First-principles data

* Sr2PdPuO6 [#148]: r²SCAN hole effective mass in the ab plane 0.54 mₑ, c-axis hole effective mass 1.5 mₑ
* DyAuAl [Pnma]: r²SCAN atomic volume 20.6 Å³/atom
* ScCo6Ge4Si2 [#191]: r²SCAN formation energy per atom -0.30 eV/atom
* Cs2PtBrCl5 [#107]: r²SCAN+rVV10 shifted to the HSE06 gap real part of the refractive index at 589 nm with the electric field perpendicular to c 1.97, refractive index at 589 nm for light polarized along c 2.05
* ScTi2SnC [#123]: r²SCAN average partial charge on scandium by Bader partitioning 1.50 e, average partial charge on titanium by Bader partitioning 1.27 e, average partial charge on tin by Bader partitioning -1.74 e, average partial charge on carbon by Bader partitioning -2.30 e
* WSe2 [#187]: HSE06 calculated E_gap 1.57 eV; vs expt.: WSe2 (P-6m2): optical gap = 1.65 eV (film, 1 layer, A exciton absorption peak)
* Rb3AsCl6 [#14]: r²SCAN+rVV10 electron density-of-states effective mass 2.7 mₑ, effective density of states in the conduction band at 300 K 1.1e+20 per cm³, energy separation to the next conduction band 0.00 eV, m_h 4.0 mₑ, m_dh* 4.9 mₑ, effective valence band density of states (300 K) 2.7e+20 per cm³
* Cu3(TeO3)2Cl2 [#12]: r²SCAN+rVV10 shifted to the HSE06 gap energy at which direct absorption first reaches 1 per micrometre 3.49 eV, calculated absorption onset energy minus bandgap 0.30 eV, energy at which direct absorption first reaches 10 per micrometre 3.53 eV, direct absorption coefficient at 589 nm 0.00 per μm, ideal solar cell efficiency for a 0.5 μm thick absorber with direct absorption only 1.3 %
* Ba3Ag2Ga4 [#12]: r²SCAN imaginary part of the dielectric constant due to interband transitions at 3 eV 7.6, imaginary part of the dielectric constant due to interband transitions at 5 eV 5.3
* Rh3Si4 [#62]: r²SCAN elastic stiffness C11 371 GPa, elastic stiffness C12 128 GPa, elastic stiffness C13 116 GPa, elastic stiffness C22 296 GPa, elastic stiffness C23 155 GPa, elastic stiffness C33 302 GPa
* Ti8Al2C3N3 [#164]: r²SCAN spectral width of the hyperbolic regime 0.00 eV, mean imaginary dielectric constant ε₂ due to interband transitions at wavelengths of 800 to 2500 nm 36
* HfIr3 [Pm-3m]: r²SCAN CIELAB lightness L* 75, CIELAB a* 2, CIE 1976 b* coordinate 3, C*_ab 4
* HfTiN2 [I41/amd]: r²SCAN maximum ρλ over the transport axes 10.6 ×10⁻¹⁶ Ω m²
* Ba2MgSb2 [Cmc21]: r²SCAN+rVV10 ΔE_hull 5 meV per atom, atomization energy per atom 3.53 eV/atom, density 4.73 g cm⁻³, ΔH_f (incl. SOC) -1.161 eV/atom
* Mg14MnBi [#187]: r²SCAN formation energy per atom 0.01 eV/atom
* Th3AmO8 [#166]: r²SCAN atomic volume 14.3 Å³/atom
* Ni7Ga [#187]: r²SCAN net magnetization 0.55 T, spin polarization of the density of states at the Fermi level -73 %
* RaPb(SO4)2 [#26]: r²SCAN principal component of the electric field gradient at the radium site -24.6 ×10²¹ V/m², asymmetry parameter of the electric field gradient at Ra 0.11, principal component of the electric field gradient at the lead site -1.74 ×10²¹ V/m², asymmetry parameter of the electric field gradient at Pb 0.73
* Ag4NiTeO6 [#2]: r²SCAN+U Ni atomic magnetic moment μ(Ni) 1.68 Bohr magnetons
* SrCo(PO4)2 [#148]: r²SCAN+U shortest P–O bond length 1.52 Å, shortest Co–O bond length 1.87 Å, shortest Sr–O bond length 2.74 Å
* Au3Sb [Pm-3m]: r²SCAN R(450 nm) 67 %, R(550 nm) 65 %, R(633 nm) 68 %, R(650 nm) 68 %
* Ca2Rh5AlB2 [P4/mbm]: r²SCAN Al quadrupolar coupling constant C_Q (absolute value) 4.75 MHz, position of the highest-frequency peak in the aluminum NQR spectrum 1.43 MHz, principal component of the electric field gradient at the boron site -0.19 ×10²¹ V/m², asymmetry parameter of the electric field gradient at B 0.69, B quadrupolar coupling constant C_Q (absolute value) 0.184 MHz, position of the highest-frequency peak in the boron NQR spectrum 0.099 MHz
* AsP [P-3m1]: r²SCAN+rVV10 number of 4s electrons per arsenic atom in filled states 1.8, occupied As 4s band center relative to the Fermi level -11.33 eV, number of 4p electrons per arsenic atom in filled states 3.1, occupied As 4p band center relative to the Fermi level -4.65 eV, number of 3p electrons per phosphorus atom in filled states 3.3, occupied P 3p band center relative to the Fermi level -4.34 eV
* CoInTaSe3 [#11]: HSE06 calculated E_gap 0.22 eV